First-principles data

PBEsol predicts that C₂CoPu (space group Amm2) has a density of states within about 0.2 eV of the Fermi energy of 1.765 states/eV per atom, a mean Fermi velocity ⟨v_F⟩ of 0.815 10⁵ m/s, a DOS spin polarization near E_F of 87.34 % and a maximum site-projected spin moment of 4.341 μB.
HSE06+D3(BJ) predicts that MgSc2S4 (space group R-3m) (+1.8% shear strain between [11-20] and [1-100]) has a theoretical min. direct gap of 3.225 eV and a harmonic mean of the directional hole effective masses of 1.385 m₀. In the lab, unstrained MgSc2S4 (Fd-3m) shows a band gap of 3.0 eV (powder, 300 K, optical).
PET-OMat-S (machine-learned potential) predicts that C₅Nb₂Si₂V (space group P3m1) has a formation enthalpy of 0.12 eV per atom.
r2SCAN gives FeTa₇ (space group I4/mmm) a volume per atom of 17.0 Å³ per atom.
HSE06 predicts that O₁₂PbSnSr₈ (space group R3̄) (uniaxially strained by +1% along [112̄0]) has a theoretical bandgap of 3.73 eV.
PBEsol predicts that Ag₃Hf₄Ru (space group P4/mmm) has a volume per atom of 18.3 Å³ per atom.
AM05 gives AsPd₂ (space group Cmc2₁) ((001) in-plane biaxial strain of -3.6%) a density of states within about 0.4 eV of the Fermi energy of 0.384 states/eV per atom.
HSE06 predicts that Ge₂NiO₈Pd (space group Imm2) (remark: doubtful) has a theoretical min. direct gap of 1.218 eV.